First-principles data

PBEsol gives the (010) surface plane of Ba2 La1 Nb1 O6 (C2/m) (9.2 Å film) an ionization energy of 4.85 eV.
PBE+D3(BJ) gives a sheet of Pb1 Te2 Zn1 (P63mc) (3 layers) (remark: doubtful) an electron affinity of 4.11 eV.
PBE gives Ni3 Sb2 Sn2 (C2/m) a formation energy of -0.20 eV per atom.
LDA gives a neutral missing sulfur atom (v_S) in titanium(IV) sulfide (TiS2) (P-3m1) (27-atom cell, S-rich) (remark: doubtful: it includes the strain energy of another functional's geometry) a formation energy of 2.35 eV.
PBE gives Al8 Ti3 (C2/m) a volume of 16.1 Å³ per atom.
In experiments on the (110) surface of InP (F-43m), the electron affinity is 4.4 eV ((110) face, derived from the photoelectric threshold). PBEsol predicts that the (110) surface plane of zinc blende indium(III) phosphide (F-43m) (12.5 Å film) has an electron affinity of 4.11 eV.
PBEsol predicts that substitutional aluminum on the gallium site (Al_Ga) in Ga2 La1 Pt3 (P6/mmm) (16.7% Al) (remark: doubtful) has a density of states within about 0.4 eV of the Fermi level of 0.398 states/eV per atom.
r2SCAN predicts that a neutral palladium antisite on the silicon site (Pd_Si) (site 3 of 4) in Pd1 Pt3 Si4 (Pm) (32-atom cell) has a density of states within about 0.4 eV of the Fermi level of 0.200 states/eV per atom.
In the lab, W (Im-3m) shows a bulk modulus of 323 GPa. SevenNet-l3i5 (machine-learned potential) predicts that alpha-tungsten has a bulk modulus of 322 GPa.
MACE-MPA-0+D3(BJ) (machine-learned potential) predicts that Ge2 O8 Si1 Sn1 (P-1) has an elastic Debye temperature of 721.5 K.
PBEsol gives substitutional silicon on the indium site (Si_In) (6-fold site) in Ga1 In1 O3 (Cm) (1 in 6) a lattice constant a of 12.63 Å, a lattice constant b of 3.182 Å, a lattice constant c of 6.097 Å, a mean distance from the doped site to its 6 nearest neighbours of 1.830 Å and a change in volume per atom of -1.850 %.
MACE-MPA-0+D3(BJ) (machine-learned potential) gives a sheet of BiSb3Se2Te4 (Cm) (2 layers) a cleavage energy of 0.44 J/m².
r2SCAN gives substitutional carbon on the phosphorus site (C_P) in Al2 As1 Ga2 N2 P1 (P2) (1 in 4) (remark: doubtful) a density of states within about 0.4 eV of the Fermi level of 0.147 states/eV per atom.
PBEsol predicts that S substituting for N (site 4 of 4) in Mg2GeSiN4 (P21) (1 in 16) has a computed widest gap near the Fermi level of 2.547 eV and a computed gap between filled and empty levels of 0.000 eV.
HSE06@PBE predicts that Ge1 O8 Si1 Zr2 (P-4m2) has a computed widest gap near the Fermi level of 6.356 eV and a computed gap between filled and empty levels of 6.356 eV.
r2SCAN+D3(BJ) predicts that a sheet of 1T-VTe2 (P-3m1) (1 layer) has a mean distance to the nearest neighbour of 2.717 Å, a height between the outermost atoms of 3.438 Å and a lattice constant a of 3.645 Å.